Experimentally, Fe3Pt (Pm-3m) has an ordered moment of 2.7 μB (for Fe). Calculations on Fe3Pt (space group P4/mmm) with DFT (PBEsol) yield an average DOS within approximately ±0.2 eV of the Fermi level of 0.954 states/eV per atom, a ⟨v_F⟩ of 2.589 10⁵ m/s, a spin polarization near E_F of -59.88 %, a maximum local spin moment of 2.789 μ_B and an energy relative to the P2/m phase of -21.49 meV atom⁻¹.